DFT results

Crystal, Space group, System, Theory, Remark, Result, observed
eta-AuSn4, Ccce, "+1.6% uniaxial strain along [001], other dimensions held", r2SCAN, -, density of states within about 0.2 eV of the Fermi energy 0.411 states/eV per atom; strain energy Es 2.130 meV per atom; uniaxial tensile stress (negative in compression) 1.562 GPa, -
rhombohedral Li3SbS3Te, R3m, -, LDA, -, bulk modulus K 9 GPa, -
tetragonal SrMgPt2Sn, I-4m2, -, PBEsol, -, volume 22 Å³ per atom, -
tetragonal Sr2CuN2, I4/mmm, -, PBEsol, -, elastic constant C33 181.7 GPa; elastic constant C44 26.89 GPa; Drude plasma energy ħω_p averaged over directions 2.622 eV; in-plane Drude plasma frequency 2.888 eV; intraband plasma energy for polarisation parallel to the c axis 1.988 eV; ρ0λ averaged over transport directions 18.91 10⁻¹⁶ Ω m², -
InN, -, -1.6% uniaxial strain along [11-20], r2SCAN, -, lowest ω_opt(Γ) (< 0 if imaginary) 84.63 cm-1, -
trigonal MgZn2Se3, P3m1, -, LDA, -, lowest ω_opt(Γ) (< 0 if imaginary) 44.56 cm-1, -
TlSe-type InGaSe2, -, -, r2SCAN, -, calculated Eg 0.0 eV, -
monoclinic Hg2As3P, Pc, -, HSE06, -, G_Hill 27.19 GPa; Hill-averaged Young's modulus 69.51 GPa; Γ-point frequency of the computational cell's topmost phonon branch 364.9 cm-1; excess enthalpy over a mechanical mixture of Pna21 HgP2 and Pna21 HgAs2 18.86 meV per atom; Poisson's ratio from the Hill-averaged bulk and shear moduli 0.278; longitudinal sound velocity vl (polycrystalline) 3.583 km/s, -
hexagonal TiS, P6_3/mmc, -3.6% uniaxial strain along [1-100], vdW-DF2, without LO-TO splitting, top zone-centre optical mode 305 cm-1, -
tetragonal Ta3ZrW2, P4/mmm, -, r2SCAN-L, -, density of states within about 0.2 eV of the Fermi energy 1.010 states/eV per atom, -
Mg3BN3, P4/mmm, +1.2% uniaxial strain along [110], PBEsol, -, volume 11 Å³ per atom, unstrained Mg3BN3 (P63/mmc): volume 12.46 Å³/atom (diffraction)
SrLaSi4, I-4m2, -, PBEsol, -, calculated Eg 0.0 eV, -
Hg2Zn3S2Se3, R3m, on the lattice of Cd2Zn3S2Se3, PET-OMat-S (machine-learned potential), -, lowest ω_opt(Γ) (< 0 if imaginary) 21.86 cm-1, -
tetragonal CsCaAs, P4/nmm, -, optB88-vdW, -, me* 0.22 m_0, -
monoclinic Ge3O4, P2_1/c, +1.5% uniaxial strain along [001], optB88-vdW, without LO-TO splitting, top zone-centre optical mode 722 cm-1, -
SnHfO3, R3m, -, r2SCAN, -, me* 0.40 m_0, -